Computed values

AuKSe in Cmcm / HSE06 / calculated band gap: 2.8 eV
RePtMn2F12 in R-3 / r2SCAN+U / energy of formation: -2.4 eV per atom
Rb2LiVSe4 in Fddd / PBE / volume: 32 Å³ per atom
MnO in P42/mnm / r2SCAN+U / energy of formation: -1.9 eV per atom [measured: MnO (manganosite, Fm-3m): formation enthalpy = -92 kcal/mol (298 K)]
defect chalcopyrite In2HgSe4, start: r²SCAN / G₀W₀@r2SCAN / least direct gap by G0W0 from r2SCAN: 1.64 eV / excess of the least direct gap over the band gap by G0W0 from r2SCAN: 0.00 eV [measured: band gap = 1.58 eV (experimental column of Table 2)]
HfLi2O3 in C2/c, compare: structure / PBEsol / volume in PBEsol: 9.86 Å³ per atom / formation energy in PBEsol: -2.832 eV per atom [measured: formation enthalpy = -3.0644 eV/atom (monoclinic, 298 K)]
PbSnS3 in Pnma / HSE06 / calculated least direct gap: 1.64 eV [measured: band gap = 1.05 eV (orthorhombic)]
TiUPa in P63/mmc / r²SCAN / net moment: 0.0 μB per atom
tetradymite-type Sb2Te2Se / r2SCAN+rVV10 / net moment: 0.0 μB per atom
Fe8YSi4 in I4/mmm / r²SCAN / density: 6.47 g/cm³ / cohesive energy: 4.89 eV/atom / states at Fermi level: 0.49 per eV per atom
WMnPb2O6 in R3 / r2SCAN+U / energy of formation: -1.9 eV per atom
MoCu3O6 in P1 / r²SCAN / density: 5.84 g/cm³ / energy above competing phases: 96 meV/atom / cohesive energy: 4.63 eV/atom